## AuIn4 (C2/m, No. 12)
DFT-PBEsol results
volume: 23.8 Å³/atom

## aluminium chloride (AlCl3) (C2/m, No. 12), under biaxial strain of -2% in the (001) plane
revPBE+D3(BJ) results
theoretical energy band gap: 5.10 eV

## SnSSe, ultrathin sheet, uniaxially strained by -2.4% along a shortest lattice vector
HSE06@PBE results
remark: doubtful
conduction band minimum below the vacuum level: 5.20 eV

## HfPtS4 (P2/m, No. 10)
PBE+D3(BJ) results
directionally averaged hole effective mass (harmonic mean): 0.579 m_0
Voigt–Reuss–Hill shear modulus: 25.09 GPa
isotropic Young's modulus in the Voigt–Reuss–Hill (VRH) scheme: 62.49 GPa
Poisson's ratio (Hill): 0.245

## ordered Ca0.5Sr0.5ZrO3 (P4/mmm, No. 123), at 5 gigapascals
DFT-PBEsol results
volumetric strain: -2.802 %

## Hf5Al2C3 (R-3m, No. 166)
rSCAN results
remark: doubtful
density of states within about 0.2 eV of the Fermi energy: 0.220 states/eV per atom

## BaYAs (I4/mmm, No. 139), under biaxial strain of -2% in the (110) plane
DFT-PBE results
volume: 28.3 Å³/atom

## InAlS3 (Cm)
SCAN results
heat of formation: -0.95 eV/atom

## fcc indium
DFT-r2SCAN results
volume: 26.1 Å³/atom
experiment: In (I4/mmm): volume = 26.02 Å³/atom (diffraction)

## ordered YTa0.5Nb0.5O4 (P2, No. 3), uniaxial strain ε = +3% along [010]
DFT-PBE results
volume: 12.8 Å³/atom

## ordered KCl0.8I0.2 (P4/mmm, No. 123)
DFT-PBE results
elastic modulus C33: 39.29 GPa
elastic modulus C44: 2.41 GPa

## ordered Ge0.5Si5.5C (R3m, No. 160), under biaxial strain of -2.4% in the (0001) plane
DFT-PBEsol results
a-axis length: 3.544 Å
unit-cell parameter c: 64.40 Å
mass density: 2.884 g cm⁻³
mean nearest-neighbour distance: 2.145 Å
shortest center-to-vertex distance in the Ge coordination polyhedron: 2.295 Å
d_max from Ge to its first coordination shell: 2.378 Å